DFT results

GGA-PBEsol predicts that calcite (calcium carbonate) has a calculated direct band gap of 5.097 eV.
LDA predicts that trigonal ZnMgTe2 [No. 156] has a calculated direct band gap of 1.296 eV.
PW91 predicts that w-BN [P63mc] has a calculated direct band gap of 8.327 eV. As measured, BN (hexagonal layered, P63/mmc) has a smallest direct gap of 6.36 eV (film, 300 K, photocurrent excitation spectroscopy).
HSE06@PBE predicts that rhombohedral CaCN2 (calcium cyanamide) [No. 166] ((0001) biaxial strain, ε = +0.8%) has a calculated direct band gap of 5.554 eV.
GW (G₀W₀@PBE) gives hexagonal LiO [P63/mmc] (-3% biaxial strain in the (11-20) plane) a calculated direct band gap of 5.492 eV. Experiment gives unstrained LiO (P63/mmc) an optical gap of 3.0 eV (powder, 295 K, UV/Vis diffuse reflectance).
HSE03 predicts that rhombohedral AlBN2 [No. 160] ((0001) biaxial strain, ε = +3%) has a calculated direct band gap of 4.947 eV.
optB88-vdW predicts that rock-salt strontium selenide [No. 225] ((001) biaxial strain, ε = -2.4%) has a calculated direct band gap of 2.663 eV. Experiment gives unstrained SrSe (NaCl type, Fm-3m) a smallest direct gap of 4.47 eV (single crystal, 2 K, direct gap at X point).
GGA-PBE predicts that rock-salt lead telluride [No. 225] has a calculated direct band gap of 0.893 eV. Experimentally, it has a smallest direct gap of 0.32 eV (rocksalt, 300 K, direct).
GW (G₀W₀@PBE) predicts that rock-salt calcium telluride [No. 225] (at a pressure of 1.5 GPa) has a calculated direct band gap of 3.876 eV.
PBEsol+D3(BJ) gives α-boron [No. 166] ((10-10) biaxial strain, ε = -0.8%) a calculated direct band gap of 1.657 eV. Measurements on B (amorphous) find a smallest direct gap of 1.38 eV (film, from spectral dependence of imaginary permittivity, optical constants).
GGA-PBEsol gives cubic AgBr (silver bromide) [No. 225] (cell parameters taken from AgCl) a calculated direct band gap of 3.037 eV. Measurements on unstrained AgBr (phase not stated) find a smallest direct gap of 4.44 eV (4.2 K, exciton peak plus binding energy, optical absorption).
HSE06@PBE gives tetragonal LiPGeO4 [No. 82] a calculated direct band gap of 4.154 eV.
GW (G₀W₀@PBE) predicts that cubic aluminum phosphide ((001) biaxial strain, ε = +1%) has a calculated direct band gap of 4.037 eV. In experiments on unstrained AlP (zincblende, F-43m), the smallest direct gap is 3.62 eV (300 K, excitonic gap, photoluminescence).
r²SCAN predicts that ScInGaN3 [P3m1] (+2.25% biaxial strain in the (0001) plane, other dimensions held) has a calculated direct band gap of 2.037 eV.
HSEsol predicts that 3R-CuYO2 has a calculated direct band gap of 4.225 eV.
HSE06@PBE predicts that trigonal Zn2BeS2Se [No. 156] ((0001) biaxial strain, ε = +3%) has a calculated direct band gap of 3.073 eV.
rSCAN gives tetragonal B2AlN3 [No. 119] a calculated direct band gap of 4.191 eV.
PBE0@PBE gives tetragonal Zn2SeTe [No. 115] ((001) biaxial strain, ε = -1.2%) a calculated direct band gap of 2.592 eV. Measurements on unstrained ZnSe0.5Te0.5 (alloy, F-43m) find a band gap of 2.12 eV.
GW (G₀W₀@PBEsol) predicts that cubic antiperovskite K3OI has a calculated direct band gap of 2.318 eV.
HSE gives trigonal CdPb2STe2 [No. 164] a calculated direct band gap of 1.182 eV.
PBE+D3 predicts that cubic perovskite cesium cadmium bromide [No. 221] has a calculated direct band gap of 1.054 eV. Measurements on CsCdBr3 (P63/mmc) find an optical gap of 4.1 eV (experimental value quoted from earlier work).
mBJ predicts that trigonal ZnSiN2 (zinc silicon nitride) [No. 156] ((0001) biaxial strain, ε = -1%) has a calculated direct band gap of 1.457 eV.
PBE0@PBE gives wurtzite aluminum nitride (at a pressure of 4.5 GPa) a calculated direct band gap of 6.380 eV. In the lab, AlN (hexagonal, P63mc) at ambient pressure shows a band gap of 6.0 eV.
GW (G₀W₀@PBE) gives rock-salt sodium chloride [No. 225] a calculated direct band gap of 8.072 eV. Measurements on NaCl (Fm-3m) find a band gap of 8.5 eV.
HSE06@PBE gives zinc-blende aluminum arsenide [No. 216] a calculated direct band gap of 2.806 eV. Experiment gives it a smallest direct gap of 2.95 eV (zincblende, 300 K).
HSE06@PBE predicts that trigonal Zn2SSe [No. 156] ((0001) biaxial strain, ε = -1%) has a calculated direct band gap of 2.643 eV.
PBE0 gives trigonal ZrSiC2 [No. 156] a calculated direct band gap of 2.174 eV.
GGA-PBE predicts that tetragonal InScN2 [No. 123] (sheared by +2.4% between the [001] and [110] axes) has a calculated direct band gap of 0.687 eV.
GGA-PBEsol gives moissanite-6H (silicon carbide) (+3% uniaxial deformation along [0001], cell otherwise fixed) a calculated direct band gap of 2.981 eV. In the lab, unstrained SiC (3C, F-43m) shows a smallest direct gap of 6.0 eV (298 K).
r²SCAN gives orthorhombic ruthenium ditelluride a calculated direct band gap of 1.254 eV.
HSE06@PBE predicts that tetragonal AlIn2As3 [No. 119] (cell parameters taken from In2AlP3) has a calculated direct band gap of 1.740 eV.
GGA-PBE predicts that wurtzite ZnO [P63mc] (-2.25% biaxial strain in the (0001) plane) has a calculated direct band gap of 0.766 eV. In the lab, unstrained ZnO (P63mc) shows a band gap of 3.2 eV (300 K).